Simulation summary

Formula	Space group	Method	Bulk elastic modulus [GPa]	experiment
LaCu2Al	R-3m	hybrid DFT (HSE06)	70	-
Cs2HgS2	I4/mmm	DFT (PBEsol)	14	-
Cs2K2Mg4Sb3As	I4mm	DFT (PBEsol)	20	-
AgCd2GaSe4	I-42m	PET-OMAD-S (machine-learned potential)	53	-
Zr3S4Te2	P3m1	rVV10	33	-
ScNbCr4	F-43m	MACE-MPA-0 (machine-learned potential)	173	-
Hg3BeSeTe3	Pmm2	DFT (PBEsol)	48	-
KBaP	F-43m	hybrid DFT (HSE06)	27	-
RbZnGaBr6	P312	DFT (PBEsol)	17	-
ZrCuAl	P-6m2	DFT (PBEsol)	121	-
Pb4GeSn3	P2	DFT (LDA)	41	-
Cd3Hg2STe4	R3m	PET-OMAD-S+D3(BJ) (machine-learned potential)	48	-
InAl3P4	Pm	PET-OMAD-S (machine-learned potential)	77	-
Y2ZrP3	I4/mmm	hybrid DFT (HSE06)	107	-
W2ZnS4	Fd-3m	DFT (PBEsol)	131	-
RbLiSeO4	F-43m	MACE-MPA-0+D3(BJ) (machine-learned potential)	39	-
HfTiNbZn	P4mm	DFT (PBEsol)	124	-
TaIrSi	F-43m	DFT (r2SCAN)	230	-
KLi2As	R3m	PET-OMat-S+D3(BJ) (machine-learned potential)	21	-
In5Al3P8	R3m	PET-MAD-S 1.6 (machine-learned potential)	70	-
Hf2Zr3MoN6	P-62m	SevenNet-l3i5 (machine-learned potential)	263	-
Tl3InP2Sb2	C2	PET-OMAD-S (machine-learned potential)	44	-
barium telluride	P63/mmc	DFT (r2SCAN)	30	BaTe (Fm-3m): bulk modulus 29.4 GPa
V4Au2CN	P-3m1	DFT (PBEsol)	220	-